## monoclinic OsOBrCl (space group #15)
rev-vdW-DF2 results
formation energy per atom: -0.74 eV atom⁻¹

## tetragonal Mg₄In₄Sn intermetallic (space group #139)
HSEsol results
electronic DOS in a window of about ±0.2 eV centered on the Fermi energy: 0.387 states/eV per atom

## trigonal platinum boride (PtB) (space group #164), (112̄0) surface, 7.7 Å thick layer
HISS+SOC results
remark: doubtful: it includes the strain energy of another functional's geometry
specific surface energy: 2.11 J/m2

## chalcopyrite CuInS₂ (space group #122)
DFT (PBEsol) results
V/N: 20.7 Å3/atom
measured: volume 21.20 Å³/atom (diffraction)

## Ca2NiWO6 (space group P21/c)
r2SCAN+rVV10 results
largest local magnetic moment (spin contribution): 1.681 μB
measured: ordered moment 1.94 μB (for Ni, 10 K, neutron powder diffraction)

## hexagonal zirconium nickel germanide (ZrNi₃Ge₂) (space group #194), substitutional Ti on the Zr site, substitution level 1/6
r2SCAN meta-GGA results
a: 3.955 Å
unit cell dimension c: 12.07 Å
average distance from the dopant site to its 14 nearest neighbors: 2.892 Å
relative change in volume per atom: -0.978 %

## Ru4CuAl5 (space group P4/mmm)
PET-OMAD-S (machine-learned potential) results
elastic tensor component C44: 108.8 GPa
polycrystalline Poisson's ratio ν (Hill average): 0.279
polycrystalline P-wave velocity: 6.364 km s⁻¹
isotropic aggregate VS: 3.522 km s⁻¹
elastic-constant Debye temperature TD: 495.6 K

## MgTe (space group F-43m), Si substituting for Te, 1 in 16
RS-DDH results
remark: doubtful: the run may have ended in a false, metastable or unconverged electronic or spin state
theoretical largest spacing between adjacent energy levels near the Fermi level: 1.431 eV
measured: undoped MgTe (F-43m): band gap 3.67 eV (2 K)

## 211 MAX phase Nb₂AlC, substitutional Mn on the Al site, substitution level 1/8
r2SCAN+rVV10 results
electronic DOS in a window of about ±0.4 eV centered on the Fermi energy: 0.376 states/eV per atom
degree of spin polarisation around EF: 2.02 %
total spin magnetic moment of the cell: 4.058 μB
largest local magnetic moment (spin contribution): 4.150 μB

## hexagonal hafnium zirconium germanide (Hf₃Zr₂Ge₃) (space group #193), substitutional Ta on the Zr site, substitution level 1/8
PET-MAD-S 1.6 (machine-learned potential) results
ΔE_sub: 0.54 eV

## orthorhombic HfAuIn intermetallic (space group #63), (001) surface, 8.4 Å thick layer
DFT (PBEsol) results
theoretical electronic band gap: 0.00 eV

## Mg3Y3Zn2Al (space group P31m), neutral Al-on-Mg antisite, 27-atom cell, from the pure elements
PET-OMAD-S (machine-learned potential) results
remark: doubtful: it relaxed to a cell whose proportions differ from the given one's by over 8%
formation enthalpy: -0.53 eV